Al3GaP3Sb (space group No. 8), under 4 GPa / GFN1-xTB (tight binding) (remark: without LO-TO splitting) / highest optical phonon frequency at Γ 445 cm^-1
CdZnBa4 (space group No. 65), under biaxial strain of -1.5% in the (001) plane / HSE06 (remark: without LO-TO splitting) / highest optical phonon frequency at Γ 96 cm^-1
ZnCdS2 (space group No. 31) / PBEsol (remark: without LO-TO splitting) / highest optical phonon frequency at Γ 320 cm^-1
CrMo3 (space group No. 71) / HSE06 (remark: without LO-TO splitting) / highest optical phonon frequency at Γ 313 cm^-1
SnIn2CdO6 (space group No. 146), under uniaxial strain of +3% in the [1-100] direction / r2SCAN+D3(BJ) (remark: without LO-TO splitting) / highest optical phonon frequency at Γ 622 cm^-1
AlY2Si2 (space group No. 71) / r²SCAN (remark: without LO-TO splitting) / highest optical phonon frequency at Γ 364 cm^-1
InFrTe2 (space group No. 194), lattice fixed to that of FrLuTe2 / PET-MAD-S 1.6 (machine-learned potential) (remark: without LO-TO splitting) / highest optical phonon frequency at Γ 150 cm^-1
Ga3PSb2 (space group No. 25) / PBEsol (remark: without LO-TO splitting) / highest optical phonon frequency at Γ 337 cm^-1
CdHgBe4S6 (space group P3m1) / PET-OMat-S (machine-learned potential) (remark: without LO-TO splitting) / highest optical phonon frequency at Γ 629 cm^-1
Zn3Mg2S4Se (space group No. 44) / PBEsol (remark: without LO-TO splitting) / highest optical phonon frequency at Γ 403 cm^-1
In2Au2Ca (space group No. 139) / PET-OMat-S (machine-learned potential) (remark: without LO-TO splitting) / highest optical phonon frequency at Γ 146 cm^-1
SnMg3O (space group No. 221), lattice fixed to that of Mg3GeO / r²SCAN (remark: without LO-TO splitting) / highest optical phonon frequency at Γ 429 cm^-1
Hg3Pt2Sr (space group No. 191) / PBEsol (remark: without LO-TO splitting) / highest optical phonon frequency at Γ 174 cm^-1
Al3CuZr3Ge2 (space group No. 189) / PBEsol (remark: without LO-TO splitting) / highest optical phonon frequency at Γ 324 cm^-1
magnesium orthosilicate (space group No. 164), under biaxial strain of +3% in the (0001) plane / r²SCAN (remark: without LO-TO splitting) / highest optical phonon frequency at Γ 974 cm^-1 [lab value: unstrained Mg2SiO4 (Fd-3m): highest zone-centre phonon 834 cm⁻¹ (Raman)]
CdSiN2 (space group I-42d), at 20 GPa / PBEsol (remark: without LO-TO splitting) / highest optical phonon frequency at Γ 999 cm^-1
BaY4Ca (space group P4/mmm) / HSEsol (remark: without LO-TO splitting) / highest optical phonon frequency at Γ 165 cm^-1
Cu5Co (space group No. 65) / PBEsol (remark: without LO-TO splitting) / highest optical phonon frequency at Γ 269 cm^-1
InCd2AuS4 (space group No. 121) / HSE06 (remark: without LO-TO splitting) / highest optical phonon frequency at Γ 315 cm^-1
ZrReSn2S8 (space group C2/m) / PET-MAD-S 1.6 (machine-learned potential) (remark: without LO-TO splitting) / highest optical phonon frequency at Γ 386 cm^-1
Pt5Mg (space group No. 65), under uniaxial strain of +0.75% in the [100] direction / PBEsol (remark: without LO-TO splitting) / highest optical phonon frequency at Γ 297 cm^-1
Cu5In (space group C2/m), +1.5% biaxial strain in the (001) plane / r²SCAN (remark: without LO-TO splitting) / highest optical phonon frequency at Γ 233 cm^-1
Y3Ru2Au (space group P4/mmm), -1.5% uniaxial strain along [100] / PBEsol (remark: without LO-TO splitting) / highest optical phonon frequency at Γ 212 cm^-1
Zn4S3Se (space group No. 115) / Stillinger-Weber (force field) (remark: without LO-TO splitting) / highest optical phonon frequency at Γ 462 cm^-1
copper indium sulfide (space group No. 160) / r²SCAN (remark: without LO-TO splitting) / highest optical phonon frequency at Γ 343 cm^-1 [lab value: CuInS2 (I-42d): highest zone-centre phonon 328 cm⁻¹ (infrared spectroscopy)]
ZnCdMg2Se4 (space group No. 8), under biaxial strain of +1.6% in the (001) plane / r²SCAN (remark: without LO-TO splitting) / highest optical phonon frequency at Γ 291 cm^-1
Sn3AuBa (space group No. 107) / PBEsol (remark: without LO-TO splitting) / highest optical phonon frequency at Γ 165 cm^-1
MoV3Si2 (space group No. 65), lattice fixed to that of Ti3MoSi2 / r²SCAN (remark: without LO-TO splitting) / highest optical phonon frequency at Γ 319 cm^-1
ZnCa3 (space group No. 221) / PBEsol (remark: without LO-TO splitting) / highest optical phonon frequency at Γ 220 cm^-1
A15 Mo3Si (space group Pm-3n) / r²SCAN (remark: without LO-TO splitting) / highest optical phonon frequency at Γ 339 cm^-1
HgCd3O4 (space group Pmmm), +1.5% uniaxial strain along [010] / PBEsol (remark: without LO-TO splitting) / highest optical phonon frequency at Γ 390 cm^-1
Be2SnGeP4 (space group I-4), -0.5% biaxial strain in the (001) plane / PET-OMat-S+D3(BJ) (machine-learned potential) (remark: without LO-TO splitting) / highest optical phonon frequency at Γ 637 cm^-1